At the DFT-HSE06 level, cristobalite-type BAsO4 (I-4) shows a theoretical band gap of 6.88 eV.
At the DFT-PBEsol level, Hf5Nb3 (Immm) shows a theoretical band gap of 0.00 eV.
According to r²SCAN+rVV10, Bi3SbTe6 (C2/m, monoclinic) has a theoretical band gap of 0.58 eV.
According to r²SCAN+rVV10, HgBe4Se5 (C2, monoclinic) has a theoretical band gap of 2.38 eV.
At the DD-RSH-CAM with spin-orbit coupling level, wurtzite MgSe shows a theoretical band gap of 4.51 eV. In the lab, MgSe (zincblende, F-43m) shows a band gap of 4.0 eV.
According to r²SCAN+U+rVV10, Cs2NaMoCl6 double perovskite (Fm-3m) has a theoretical band gap of 3.50 eV.
At the r²SCAN+rVV10 level, Sc2Si5Sb3 (R3m, rhombohedral) (spin polarization neglected) shows a theoretical band gap of 0.00 eV.
According to DFT-r2SCAN, Be2SiO4 (I-42d, tetragonal) has a theoretical band gap of 6.92 eV. Experimentally, Be2SiO4 (R-3) has a band gap of 8.5 eV (single crystal, 300 K, estimate from VUV reflection and luminescence excitation spectra).
According to DFT-r2SCAN, Ta4Si (P4/mcc, tetragonal) has a theoretical band gap of 0.00 eV.
According to DFT-HSE06, Zn3(PO4)2 (P2_1/c, monoclinic) has a theoretical band gap of 5.37 eV.
According to DFT-HSE06, SrMnRuO5 (C2, monoclinic) has a theoretical band gap of 2.11 eV.
At the DFT-r2SCAN level, Ti5Fe3C (P4/mmm, tetragonal) shows a theoretical band gap of 0.00 eV.
At the DFT-r2SCAN level, CaSc5Mn3 (P2_1/m, monoclinic) shows a theoretical band gap of 0.00 eV.
At the DFT-HSE06 level, NaBi (P4/mmm) shows a theoretical band gap of 0.00 eV. In the lab, it shows a band gap of 0 eV (a metal, no gap).
According to DFT-r2SCAN, Tl2ZrO3 (P2_1/m, monoclinic) (spin polarization neglected) has a theoretical band gap of 2.14 eV.
At the DFT-HSE06 level, MgAl2ZrN4 (Pc, monoclinic) shows a theoretical band gap of 4.60 eV.